| Compound | Symmetry | System | measured | Method | Remark | Result |
|---|---|---|---|---|---|---|
| O3-NaScO2 | - | - | - | DFT (PBEsol) | - | electron effective mass m* 1.10 m_e |
| 211 MAX phase Ti2AlC | - | at 3 GPa | - | PET-OMat-S (machine-learned potential) | without LO-TO splitting | highest Γ-point phonon frequency 663 cm-1 |
| In2GaSb3 | #119 | - | - | DFT (PBEsol) | without LO-TO splitting | highest Γ-point phonon frequency 198 cm-1 |
| Hf2TiCrN4 | P2/m | - | - | DFT (PBEsol) | - | net spin moment 0.14 Bohr magnetons per atom |
| ordered W0.25Mo0.75S2 | #25 | (010) in-plane biaxial strain of +1% | - | GFN1-xTB (tight binding) | doubtful: it relaxed to a cell whose proportions differ from the given one's by over 8% | V/N 17.9 Å³/atom |
| Li2TaNbO6 | I4mm | - | - | MS2 | - | V/N 12.6 Å³/atom |
| ScVAs2Br2 | #6 | +0.5% uniaxial strain parallel to [010] | - | PBE+D3(BJ) | - | length of lattice vector a 6.093 angstrom; lattice constant b 3.568 angstrom; c-axis length 6.305 angstrom; volumetric mass density 4.913 g/cm3; mean nearest-neighbour (NN) spacing 2.507 angstrom; minimum first-shell coordination distance d_min of Sc 2.670 angstrom |
| BaCu2PBr | #107 | - | - | PET-OMat-S+D3(BJ) (machine-learned potential) | - | heat of formation -0.77 eV/atom |
| KO3Br | #160 | (0001)-plane biaxial strain: -3%, cell clamped out of plane | unstrained KO3Br (R3m): refractive index = 1.678 (powder, at 589 nm, in the basal plane, grain immersion) | DFT (PBE) | - | lowest zone-center optical phonon frequency (negative if imaginary) 81.12 cm-1; one-third of the trace of the high-frequency dielectric tensor 2.869; long-wavelength index of refraction (isotropic average) 1.694; refractive index difference n_e − n_o -0.137 |
| SnCSe4 | #12 | - | - | DFT (PBE) | - | electronic DOS in a window of about ±0.4 eV centered on the Fermi energy 0.382 states/eV per atom |
| rock-salt SiC | - | - | - | PET-OMAD-S (machine-learned potential) | - | energy per atom referenced to the R3m structure 658.4 meV/atom |
| V2MoS6 | #136 | - | - | DFT-LDA | - | calculated VBM–CBM gap 0.00 eV |